HSE run on monoclinic Cu2SiS3, substitutional Ag on the Si site, 1 in every 6 substituted finished: computed widest gap near the Fermi level = 1.988 eV, computed gap between filled and empty levels = 0.000 eV; vs observed: undoped Cu2SiS3 (Cc): band gap 2.56 eV (powder)
r²SCAN run on arsenopyrite-type rhodium diphosphide [P21/c, #14], substitutional Fe on the Rh site, 1 in every 12 substituted finished: lattice constant a = 5.732 Å, lattice constant b = 5.792 Å, lattice constant c = 5.832 Å, mean distance from the doped site to its 6 nearest neighbours = 2.265 Å, change in volume per atom = -1.157 %
GGA-PBEsol run on AgCl [R3m], Cu substituting for Ag (site 1 of 4), 1 in 16 finished: lattice constant a = 4.132 Å, lattice constant c = 40.48 Å, mean distance from the doped site to its 4 nearest neighbours = 2.298 Å, change in volume per atom = -2.193 %
MACE-MPA-0 (machine-learned potential) run on Zr6C5O [C2/m, #12], (0 1 0) surface plane, slab thickness = 9.9 Å finished: surface energy = 3.38 J/m²